| compound | symmetry | system | measured | method | remark | result |
|---|---|---|---|---|---|---|
| TiMoN2 | R-3m | at 3 GPa | - | PBE | - | volume per atom 9.8 A^3/atom |
| Al$_{5}$GaN$_{6}$ | P31m, #157 | - | - | PBE | - | static dielectric constant κ 9.0 |
| Zn$_{7}$MgS$_{6}$Se$_{2}$ | P3m1, #156 | +3% (0001) biaxial strain | - | r2SCAN | - | volume per atom 21.5 A^3/atom |
| VBrCl | Cm, #8 | at a pressure of 2 GPa | - | r2SCAN+D3(BJ) | - | magnetic moment per atom 0.00 μ_B/atom |
| GeHf$_{2}$N$_{4}$ | R3m, #160 | - | - | PBEsol | - | minimum optical phonon frequency ω$_{min}$ at the Γ point (imaginary modes negative) -72.00 cm-1 |
| wurtzite SiC | - | under biaxial strain of +1.5% in the (0001) plane, other dimensions fixed | unstrained SiC (3-layer polytype, F-43m): highest zone-centre phonon = 795 cm⁻¹ (Raman) | EDIP (force field) | without LO-TO splitting | highest optical phonon frequency at Γ 1087 cm-1 |
| ordered Si$_{0.5}$Ge$_{0.5}$ | P$\bar{6}$m2, #187 | -1% (10$\bar{1}$0) biaxial strain | - | GFN1-xTB (tight binding) | - | minimum optical phonon frequency ω$_{min}$ at the Γ point (imaginary modes negative) 59.70 cm-1 |
| InSc$_{2}$Y$_{3}$N$_{6}$ | P3m1, #156 | - | - | PBEsol | - | hole conductivity effective mass (directional harmonic mean) 0.560 m_0 |